DFT (r2SCAN) gives Al2PSb (Pmc21) (+1% biaxial strain in the (001) plane) a d<sub>max</sub> from Al to its first coordination shell of 2.683 angstrom and an out-of-plane strain normal to (001) of -0.431 %.

SevenNet-0+D3(BJ) (machine-learned potential) gives monoclinic MgGeP<sub>2</sub>O<sub>8</sub> (No. 12) an E<sub>f</sub> of -2.28 eV/atom.

BEEF-vdW predicts that trigonal MgZn<sub>2</sub>O<sub>3</sub> (magnesium zinc oxide) (No. 156) (+1% biaxial strain in the (0001) plane) has a volume of 12.6 A^3/atom.

DFT-PBEsol gives tetragonal K<sub>2</sub>Na<sub>2</sub>SeTe (No. 99) (remark: doubtful) a harmonic average of the effective mass of holes over crystal directions of 0.723 m0.

hybrid DFT (HSE06) predicts that triclinic Ba<sub>3</sub>As<sub>5</sub>PN<sub>8</sub>O<sub>6</sub> (No. 1) has an E<sub>f</sub> of -0.99 eV/atom.

DFT (r2SCAN) predicts that rhombohedral Ni<sub>4</sub>Ag intermetallic (No. 166) has a lowest zone-center optical phonon frequency (negative if imaginary) of 62.28 cm⁻¹.

HISS gives CaSn2 (P-3m1) (+4.5% uniaxial strain along [11-20]) a volume of 30.9 A^3/atom.

EAM (force field) gives cubic MgPt<sub>6</sub>Ag intermetallic (No. 225) (remark: without LO-TO splitting) a highest-frequency Γ mode without LO–TO splitting of 401 cm⁻¹.

HISS gives tetragonal Fe<sub>2</sub>CoGe (iron cobalt germanide) (No. 123) a volume of 13.0 A^3/atom.

DFT (r2SCAN) predicts that tetragonal V<sub>2</sub>NbNi intermetallic (No. 123) has a lowest zone-center optical phonon frequency (negative if imaginary) of 124.8 cm⁻¹.

PET-OMat-S (machine-learned potential) predicts that monoclinic RbAgAu<sub>2</sub>Se<sub>2</sub> (rubidium silver gold selenide) (No. 12) (remark: without LO-TO splitting) has a highest-frequency Γ mode without LO–TO splitting of 239 cm⁻¹.

DFT (r2SCAN) gives hexagonal gallium arsenide (No. 194) a volume of 19.1 A^3/atom. In the lab, GaAs (F-43m) shows a volume of 22.59 Å³/atom (diffraction).

PET-OMAD-S (machine-learned potential) predicts that rhombohedral HgBe<sub>3</sub>S<sub>3</sub>Se (No. 160) has an E<sub>f</sub> of -0.74 eV/atom.

DFT-PBEsol gives tetragonal MgTaPt<sub>2</sub> intermetallic (No. 123) a volumetric mass density of 15.77 g/cm³, a mean distance to the closest neighbouring atom of 2.784 angstrom, a unit-cell parameter a of 2.861 angstrom, a lattice parameter c of 7.659 angstrom and a mean Pt-site bond distance (CN = 12) of 2.811 angstrom.

DFT (r2SCAN) predicts that monoclinic Cs<sub>2</sub>Ga<sub>2</sub>BiAsO (No. 8) (remark: doubtful) has a harmonic average of the effective mass of holes over crystal directions of 0.328 m0.

BEEF-vdW gives GaSBr (C2/m) a lowest zone-center optical phonon frequency (negative if imaginary) of 35.04 cm⁻¹.